Task: estimate the HSEsol+SOC result for C3HClTe3 (#14) (at p = 4 GPa).
Answer: calculated energy band gap 1.1 eV

Q: What does PBEsol give for Cd6MnTe7 (#160) (remark: doubtful: the gap is so narrow that the bands may be inverted)?
A: The electron effective mass is 0.05 m_e.

Q: What does LDA give for PbZn3SeTe3 (#38) (remark: doubtful: it includes the strain energy of another functional's geometry)?
A: The formation energy is -0.2 eV per atom.

Q: What does PBEsol give for Sr3HfTiO7 (#107) (+1.5% equibiaxial strain in (110))?
A: The strain energy per atom is 4.969 meV/atom and the avg. in-plane stress (+ = tension) is 3.939 GPa.

Q: What does SOGGA11 give for GdMnRuGe2 (#119) (remark: doubtful: it includes the strain energy of another functional's geometry)?
A: The formation energy is -0.7 eV per atom.

Task: estimate the PBEsol+DMFT result for Mn4GeC2As (P-6m2).
Answer: largest long-lived d-shell local moment in the paramagnetic state 1.525 Bohr magnetons, maximum equal-time d-shell moment 2.386 Bohr magnetons and quasi-particle mass in units of the bare band mass 3.673

Q: What does MACE-MPA-0 (machine-learned potential) give for BeHgCuS3 (#44)?
A: The Voigt–Reuss–Hill shear modulus is 24.33 GPa, the isotropic Young's modulus in the Voigt–Reuss–Hill (VRH) scheme is 64.99 GPa, the ν_VRH is 0.336, the polycrystalline longitudinal sound velocity is 4.304 km/s, the speed of sound (shear waves, polycrystal) is 2.140 km/s and the θ_D from elastic constants is 266.8 K.

Q: What does PET-OMat-S (machine-learned potential) give for AgNi3Cu2 (#164) (remark: without LO-TO splitting)?
A: The highest-frequency Γ mode without LO–TO splitting is 266 cm⁻¹.

Q: What does HSE06 give for CaPtO3 (#186)?
A: The calculated energy band gap is 3.7 eV.

Task: estimate the r2SCAN result for LaIrAs (#109) (ε_[100] = -3%, uniaxial) (remark: doubtful: the average over energy may be far from the value at the Fermi level itself, and can even change the other way).
Answer: near-Fermi-level density of states (DOS, window half-width ≈ 0.2 eV) 0.523 states/eV per atom

Q: What does r2SCAN give for In4AlN5 (#8) (-1.5% equibiaxial strain in (001))?
A: The volume per atom is 14 Å3/atom.

Task: estimate the PET-OMat-S (machine-learned potential) result for Cr3Co (#223).
Answer: Voigt–Reuss–Hill shear modulus 104.8 GPa, isotropic Young's modulus in the Voigt–Reuss–Hill (VRH) scheme 271.8 GPa, second-order elastic constant C11 415.2 GPa, second-order elastic constant C12 126.7 GPa, second-order elastic constant C44 84.48 GPa and ν_VRH 0.297

Q: What does r2SCAN give for IrSb (Fm-3m)?
A: The D_calc is 13.21 g/cm3, the mean nearest-neighbor separation is 2.703 Å, the a-axis lattice constant is 5.405 Å and the shortest distance between iridium and a neighbouring atom is 2.703 Å.

Q: What does PET-OMat-S (machine-learned potential) give for Sr2CuF6 (#64) (ε_[100] = +0.5%, uniaxial)?
A: The volume per atom is 16 Å3/atom.
In the lab, unstrained Sr2CuF6 (Cmce) shows a volume of 14.88 Å³/atom (diffraction).

Q: What does SevenNet-l3i5 (machine-learned potential) give for Cs3SO4H (P-43m)?
A: The formation energy is -1.5 eV per atom.

Task: estimate the r2SCAN result for Cu5Al2 (#139) (at p = 2.5 GPa).
Answer: a-axis lattice constant 2.968 Å, c lattice constant 19.09 Å, D_calc 7.338 g/cm3, mean nearest-neighbor separation 2.496 Å and average of the 14 shortest interatomic distances from the Cu site 2.666 Å

Task: estimate the HSE06 result for Ti5Ag3 (P4/mmm).
Answer: total magnetic moment per atom 0.2 μB/atom

Task: estimate the PBEsol result for PrScSb (#139).
Answer: formation energy -0.8 eV per atom

Task: estimate the HSE06 result for La2Zr2O7 (Fd-3m) (+2.4% biaxial strain in the (111) plane, other dimensions held).
Answer: mean nearest-neighbor separation 2.184 Å, minimum first-shell distance around La 2.350 Å and first-shell La bond distance (max.) 2.713 Å

Task: estimate the PBEsol result for RbKNaAs (P63mc) (remark: doubtful: the gap is so narrow that the bands may be inverted).
Answer: electron effective mass 0.09 m_e

Q: What does rev-vdW-DF2 give for PtGa (#166)?
A: The formation energy is -0.5 eV per atom.
Measurements on PtGa (P213) find a formation enthalpy of -114.6 kJ/mol (298 K, direct synthesis calorimetry).

Q: What does PBEsol give for Zr2TiSi2 (#127)?
A: The volume per atom is 17 Å3/atom.

Q: What does LDA give for MoIr2Co (#63)?
A: The near-Fermi-level density of states (DOS, window half-width ≈ 0.2 eV) is 0.879 states/eV per atom.

Q: What does r2SCAN-L give for ZnSe (#194)?
A: The formation energy is -0.5 eV per atom.
Measurements on ZnSe (F-43m) find a formation enthalpy of -170 kJ/mol, or -0.881 eV per atom (give or take 0.022, at room temperature, by oxide-melt solution calorimetry).